DFT results

| compound | space group | case | method | V/N [Å³ per atom] | experimental value |
|---|---|---|---|---|---|
| wurtzite GeC | No. 186 | initialized in the wurtzite phase | PBEsol | 11.9 | - |
| trigonal In6P5As | No. 156 | - | PBE+D3 | 26.6 | - |
| HfTiN2Cl2 | Pmm2 | - | PBE+D3(BJ) | 17.8 | - |
| monoclinic HfSi3C4 | No. 6 | pressurized to 3 GPa | PET-MAD-S 1.6 (machine-learned potential) | 12.5 | - |
| rhombohedral MgAl | No. 166 | - | PBEsol | 19.1 | - |
| In3Ga2AlAs6 | P3m1 | - | PET-MAD-S 1.6 (machine-learned potential) | 25.6 | - |
| Mg4SeTe3 | Pmm2 | - | r²SCAN+D3(BJ) | 31.1 | - |
| cubic Na3Hg | No. 225 | - | PET-OMat-S (machine-learned potential) | 29.6 | - |
| monoclinic TaNbO5 | No. 6 | pressurized to 4.5 GPa | r2SCAN | 13.6 | - |
| rhombohedral Ga5N4As | No. 160 | - | PET-OMat-S (machine-learned potential) | 13.6 | - |
| TiN | - | (001) in-plane biaxial strain of -0.75% | GFN1-xTB (tight binding) | 9.1 | unstrained TiN (Fm-3m): volume = 9.49 Å³/atom (diffraction) |
| orthorhombic AlNbO4 | No. 60 | (001) in-plane biaxial strain of +1.2% | r2SCAN | 10.2 | - |
| BC8 Ge | - | (110) in-plane biaxial strain of +1.5% | PBE | 22.7 | unstrained Ge (Fd-3m): volume = 22.64 Å³/atom (298 K, diffraction) |
| hexagonal ZrWC2 | No. 187 | - | r2SCAN | 11.4 | - |
| Be | P63/mmc | -0.8% biaxial strain in the (0001) plane | PBE | 7.7 | unstrained Be (P63/mmc): volume = 8.11 Å³/atom (diffraction) |
| tetragonal Sr2NbTiO6 | No. 123 | pressurized to 4 GPa | PBEsol | 12.2 | - |
| trigonal CdHgSSe | No. 156 | - | RPBE | 30.1 | - |
| Hf4ZrN5 | I4/mmm | -1% biaxial strain in the (001) plane | r2SCAN | 11.4 | - |
| DyCrSe3 | Pnma | - | PBE | 21.4 | - |
| orthorhombic Co3Ni5B4 | No. 38 | pressurized to 2 GPa | MACE-MPA-0 (machine-learned potential) | 8.7 | - |
| rhombohedral Ti4Pt3NiGe4 | No. 160 | (0001) in-plane biaxial strain of -1.5% | PBEsol | 16.3 | - |
| MgZn7O8 | Pm | - | PBE | 12.3 | - |
| hexagonal Nd2NiSi3 | No. 187 | - | PBEsol | 18.9 | - |
| trigonal ordered VS0.5Se1.5 | No. 156 | (0001) in-plane biaxial strain of +1% | LDA | 18.4 | - |